Computed values

- GeI₃ in Pnma, orthorhombic, (0 1 0)-oriented surface: r2SCAN+rVV10 ionization potential (IP) 6.5 eV
- K₃BrCl₂ in P3̄m1, trigonal, (101̄2)-oriented surface: r2SCAN specific surface energy 0.1 J m⁻²
- O3-type NaCrS₂ in R3̄m, rhombohedral: r2SCAN ρ 3.23 g cm⁻³, energy relative to competing phases -106 meV atom⁻¹, cohesive energy per atom 3.89 eV atom⁻¹; vs expt.: density = 3.3 g/cm³ (caswellsilverite, calculated from cell, X-ray)
- Zr₂Ni₂Sn in P4/mbm, tetragonal: PBEsol+DMFT at 600 K with a fixed double counting, paramagnetic paramagnetic DMFT band gap 0.0 eV, mass enhancement m*/m from DFT+DMFT 1.08, DMFT-calculated electronic heat capacity coefficient per f.u. 6.7 mJ/(mol K²), largest equal-time local moment along one axis in DMFT 1.03 μB, maximum single-axis long-lived local moment of the paramagnetic phase from DMFT 0.03 μB
- Cu₂InGaS₄ in I4̄, tetragonal, light: lamp, lifetime: 1, gap: HSE06, bands: semilocal: a photovoltaic cell's simulation (drift-diffusion, with HSE06's gap and AMSET on r2SCAN's bands) η_cell under lamp irradiation 29.1 %, V_oc under lamp light 0.82 V, short-circuit responsivity under the lamp spectrum 452 mA/W, FF under lamp light 78 %
- antifluorite Mg₂Ge in Fm3̄m, cubic: r2SCAN formation enthalpy -0.4 eV atom⁻¹; vs expt.: formation enthalpy = -115 kJ/mol
- CrGeO₄ in I4₁md, tetragonal, double counting: following, kelvin: 300: PBEsol+DMFT at 300 K, paramagnetic paramagnetic DMFT band gap 0.0 eV, maximum single-axis long-lived local moment of the paramagnetic phase from DMFT 2.00 μB, largest equal-time local moment along one axis in DMFT 2.36 μB
- Sc2NiS in Cmcm: r2SCAN total magnetic moment per atom 0.0 μB per atom
- CuNbO₃ in C2/m, monoclinic: r2SCAN+U average volume per atom 14 Å^3/atom; vs expt.: volume = 13.54 Å³/atom (diffraction)
- CuFeO₃ in R3̄, rhombohedral, element: Cu: PBEsol+U+V (U and V by linear response) highest PBEsol+U+V on-site magnetic moment 3.78 μB
- AgGaTeS in Cc, monoclinic: AMSET (on r2SCAN's bands) μ_e in the photovoltaic cell 546.2 cm² V⁻¹ s⁻¹, hole mobility μ_p in the solar cell 103.1 cm² V⁻¹ s⁻¹
- orthorhombic SnWO₄: HSE06 calculated min. direct gap 2.15 eV; vs expt.: SnWO4 (β, cubic, P213): band gap = 2.6 eV